Calculated properties

compound, space group, case, functional, remark, result, experimental value
Sr2MnNbO6, Fm-3m, -, LDA, doubtful: it includes the strain energy of another functional's geometry, formation energy per atom -3.08 eV/atom, -
C6F4I2, P2_1/c, "biaxial ε∥ = +2%, (001) plane", r2SCAN+rVV10+SOC, -, CBM effective mass 0.75 mₑ, -
MgAgCl3, P2_1/m, -, PET-OMAD-S (machine-learned potential), -, formation energy per atom -1.30 eV/atom, -
Sr3Ga3Ge2TaO14, P321, "(0001) biaxial strain, ε∥ = +3%, ε⊥ = 0", r2SCAN, -, average of the two in-plane principal stresses (tension taken as positive) 5.785 GPa, -
CaMnIrGe2, I-4m2, -, BEEF-vdW, -, net magnetization 0.52 μ_B/atom, -
FeIr2Rh, I-4m2, -, HISS, -, net magnetization 0.99 μ_B/atom, -
Mn2Co3Si, Cmmm, "biaxial ε∥ = +3%, (001) plane", r2SCAN, -, theoretical band gap Eg 0.00 eV, -
CoCuO4, I4_1md, external pressure of 12 GPa, LDA, -, theoretical band gap Eg 0.00 eV, -
rhombohedral sulfur, -, -, HSE06+D3, -, unit-cell edge length a 10.92 Å; c-axis length 4.537 Å; volumetric mass density 2.046 g cm⁻³; ⟨dNN⟩ 2.044 Å; shortest S nearest-neighbour distance 2.044 Å; longest S bond length in the first coordination shell 2.044 Å, "a = 10.818, c = 4.28 Å (rhombohedral S6, hexagonal axes), density = 2.14 g/cm³ (epsilon rhombohedral (S6 rings))"
MnRhCoSi, F-43m, -, PBEsol, -, DOS near EF (about ±0.2 eV) 0.282 states/eV per atom; mean Fermi velocity ⟨vF⟩ 5.685 10⁵ m/s; spin polarisation of the electronic states near the Fermi level 82.76 %; Voigt–Reuss–Hill shear modulus 90.88 GPa; Young's modulus E in the Hill approximation 241.7 GPa; elastic modulus C11 318.7 GPa, -
BaSrTi2O6, Pmm2, -, PBEsol, -, theoretical band gap Eg 1.82 eV, "Ba0.5Sr0.5TiO3 (alloy, Pm-3m): optical gap = 3.96 eV (film)"
SrRu2O6, P6_3/mcm, -, SCAN, -, V/N 13.6 Å³/atom, -
V2Pt3Zn, P4/mmm, -0.8% biaxial strain in the (110) plane, PET-OMat-S (machine-learned potential), -, elastic strain energy 1.614 meV/atom; average of the two in-plane principal stresses (tension taken as positive) -2.292 GPa, -
Sc3PtNi2, P4/mmm, -, PBEsol, -, lowest Γ-point phonon frequency excluding acoustic modes (imaginary reported as negative) 79.77 1/cm, -
Hf4Ag3PdCu4, Cmmm, -, r2SCAN, -, DOS near EF (about ±0.4 eV) 0.421 states/eV per atom; energy relative to the I4mm ordering -0.462 meV/atom, -
NiAs-type niobium monosulfide, P6_3/mmc, uniaxial strain ε = +1.5% along [1-100], HSE12, -, DOS near EF (about ±0.2 eV) 0.475 states/eV per atom; mean Fermi velocity ⟨vF⟩ 7.458 10⁵ m/s; elastic strain energy 2.070 meV/atom; stress along the uniaxial loading direction (positive for tension) 2.997 GPa, -
C54 TiSi2, Fddd, -, BLYP, -, DOS near EF (about ±0.2 eV) 0.394 states/eV per atom, -
BaBiO3, Pm-3m, at 2 GPa, LAK, -, V/N 16.9 Å³/atom, BaBiO3 (C2/m) at ambient pressure: volume = 16.42 Å³/atom (diffraction)
Al3In3P2Bi3Sb, Pmm2, -, PBEsol, -, formation energy per atom -0.03 eV/atom, -
Fe4Co2PtNi3, Amm2, at 9 GPa, r2SCAN, -, net magnetization 1.73 μ_B/atom, -
Pb2ZnHgTe4, P2/m, at 1.5 GPa, r2SCAN, -, DOS near EF (about ±0.2 eV) 0.231 states/eV per atom, -
AuAlO2, Pna2_1, -, M08-SO, -, theoretical band gap Eg 5.90 eV, -
TiNiAl6, C2/m, -, PBEsol, -, V/N 14.8 Å³/atom, -
ScCo2Ga, Cmcm, on the lattice of ScPt2Ga, HSE12s, -, DOS near EF (about ±0.2 eV) 0.423 states/eV per atom; spin polarisation of the electronic states near the Fermi level -6.40 %; highest spin moment of any atom 1.951 μB, -
Ag2ZnGeSe3Te, Ama2, -, WC, -, theoretical band gap Eg 0.00 eV, -
YCoRuGe2, I-4m2, -, OFR2, -, DOS near EF (about ±0.2 eV) 0.429 states/eV per atom, -
N, Immm, at 3 GPa, r2SCAN+D3(BJ), doubtful: two programs disagree under rev-vdW-DF2, V/N 14.8 Å³/atom, -
Sc4As2PSe, P4/mmm, -, PBEsol, -, incompressibility 97 GPa, -
GaAl3P4, P-43m, -, PBEsol, without LO-TO splitting, highest phonon wavenumber at q = 0 (without LO–TO splitting) 434 1/cm, -
Mg2CdBr6, C2/m, -, PET-OMat-S+D3(BJ) (machine-learned potential), -, formation energy per atom -1.56 eV/atom, -
Mo3TaS7Te, Pm, -, r2SCAN+D3(BJ), -, volumetric mass density 5.932 g cm⁻³; ⟨dNN⟩ 2.436 Å; unit-cell edge length a 5.633 Å; b-axis length 3.260 Å; c-axis length 12.51 Å; cell angle beta (conventional cell) 90.13 degrees, -
AgGa2PSe2, I-4m2, +0.5% biaxial strain in the (001) plane, HSE06, -, unit-cell edge length a 3.940 Å; c-axis length 18.19 Å; volumetric mass density 5.130 g cm⁻³; ⟨dNN⟩ 2.444 Å; shortest P nearest-neighbour distance 2.378 Å; longest P bond length in the first coordination shell 2.378 Å, -